Simulation summary

Crystal  Symmetry  System  Functional  Remark  Result  experiment
Li6OTe2  P-3m1  -  SevenNet-l3i5 (machine-learned potential)  without LO-TO splitting  highest optical phonon frequency at Γ 496 cm⁻¹  -
ordered In0.5Al0.25Ga0.25S  I-42m  -  vdW-DF  -  electronic DOS in a window of about ±0.2 eV centered on the Fermi energy 0.134 states/eV per atom  -
anhydrite (CaSO4)  -  -  PET-MAD-S 1.6 (machine-learned potential)  -  volume 13 Å³ per atom  volume 12.73 Å³/atom (diffraction)
CsClF6  R-3m  -  DFT-LDA  doubtful  average electron effective mass 1.89 m₀  -
ScYO3  P21/m  -  B3LYP  -  calculated minimum vertical band gap 5.287 eV  -
wolframite-type MgMoO4  -  -  BLYP  doubtful  harmonic mean of the directional hole effective masses 3.173 m₀  -
TiNbAl6  P4/mmm  -  r²SCAN+rVV10  -  volume 16 Å³ per atom  -
Ti8Mo2NiPt  I4/mmm  (100) plane strained biaxially by +1.5%, remaining dimensions unchanged  EAM (force field)  -  energy relative to the unstrained structure 7.016 meV/atom; mean in-plane normal stress in the tension-positive convention 4.371 GPa  -
Pt2Cd  P-3m1  same cell size and shape as Pt2Ag  r²SCAN+SOC  -  electronic DOS in a window of about ±0.2 eV centered on the Fermi energy 0.500 states/eV per atom; average band velocity magnitude at EF 6.347 10⁵ m/s  -
ZrAs  R3m  -  DFT (r2SCAN)  -  lattice parameter a 3.783 Å; cell length c 19.83 Å; mass density 6.736 g/cm³; average nearest-neighbor distance ⟨dNN⟩ 2.704 Å  -
Ti3N4  Pnma  -  DFT (PBEsol)  -  volume 10 Å³ per atom  -
Mg5CdS6  C2/m  -  DFT (r2SCAN)  -  lowest optical phonon frequency at Γ (imaginary shown as negative) 102.8 cm⁻¹; isotropic average of the lattice thermal conductivity tensor at room temperature 4.600 W/m-K; average lattice thermal conductivity of the isotopically pure crystal at room temperature 4.660 W/m-K  -
Sr2CaSnTe4  P2/m  -  DFT (PBEsol)  -  volume 34 Å³ per atom  -
Ti6Cd2Cu  Fmmm  +2.25% uniaxial strain parallel to [010]  r²SCAN+SOC  -  volume 17 Å³ per atom  -
Cs2RbKS2  P-4m2  -  hybrid DFT (HSE06)  doubtful: it includes the strain energy of another functional's geometry  enthalpy of mixing ΔH_mix from the P-4m2 end members Rb3KS2 and Cs3KS2 8.961 meV/atom  -
BaNiSi2  R3m  -  hybrid DFT (HSE06)  -  volume 21 Å³ per atom  -
LiNbTe2  P63/mmc  -  hybrid DFT (HSE06)  -  volume 22 Å³ per atom  -
AlHfZn  I4mm  -  OFR2  -  volume 17 Å³ per atom  -
Hf6PtAl2  P-62m  -3% (11-20) biaxial strain  rMS-RPBEl  -  electronic DOS in a window of about ±0.2 eV centered on the Fermi energy 0.811 states/eV per atom; energy relative to the unstrained structure 26.35 meV/atom; mean in-plane normal stress in the tension-positive convention -7.169 GPa  -
FrCsAgScCl6  F-43m  -  PBEsol+SOC  -  enthalpy of formation -1.8 eV atom⁻¹  -
CdPbPAs  R3m  -  PET-OMAD-S (machine-learned potential)  metallic, and in good metals electrons carry most of the heat; the lattice part leaves out scattering by electrons, so may be too high  lowest optical phonon frequency at Γ (imaginary shown as negative) 33.83 cm⁻¹; isotropic average of the lattice thermal conductivity tensor at room temperature 4.724 W/m-K; phonon thermal conductivity κph in the plane normal to c at room temperature 5.695 W/m-K; c-axis component of the lattice thermal conductivity tensor at room temperature 2.780 W/m-K; average lattice thermal conductivity of the isotopically pure crystal at room temperature 4.776 W/m-K  -
VPbO2  R-3m  +2% uniaxial strain parallel to [1-100]  hybrid DFT (HSE06)  -  electronic DOS in a window of about ±0.2 eV centered on the Fermi energy 0.099 states/eV per atom; electron spin polarization in an energy window around EF 24.37 %; largest atomic spin magnetic moment 1.681 Bohr magnetons; uniaxial normal stress (compression negative) -1.231 GPa  -
NaScAg2Cl6  R3  -0.75% (0001) biaxial strain  PET-OMAD-S (machine-learned potential)  -  energy relative to the unstrained structure 0.313 meV/atom; mean in-plane normal stress in the tension-positive convention -0.297 GPa  -
BaSrCa2Sb2O  I4mm  (001) plane strained biaxially by -3.6%, remaining dimensions unchanged  hybrid DFT (HSE06)  -  lowest optical phonon frequency at Γ (imaginary shown as negative) 66.55 cm⁻¹  -
TaWV2C4  P3m1  -  DFT (PBEsol)  doubtful  ab-plane electron-phonon resistivity at room temperature 52.92 μΩ cm; c-axis ρe-ph at room temperature 259.7 μΩ cm; λ 1.204; electron MFP at room temperature 1.421 nm  -
GaGeO3  P-31m  -  DFT (PBEsol)  -  compression modulus 129 GPa  -
Ga2AlP2As  P-3m1  same cell size and shape as In2AlP2As  DFT (PBEsol)  without LO-TO splitting  highest optical phonon frequency at Γ 224 cm⁻¹  -
LuTi2InC  P4/mmm  -  DFT-LDA  -  volume 16 Å³ per atom  -
BaSb2Al2O7  R32  +2.4% uniaxial strain parallel to [11-20]  DFT (r2SCAN)  -  total (electronic + ionic) dielectric constant 8  -
AlBN2  P-4m2  -  WC  -  volume 8 Å³ per atom  -
K2NiF4-type Rb2MnF4  -  -  r²SCAN+SOC  not the ground state  calculated band gap 2.3 eV  -
RbYO2  P63/mmc  -  DFT (PBEsol)  -  compression modulus 87 GPa  -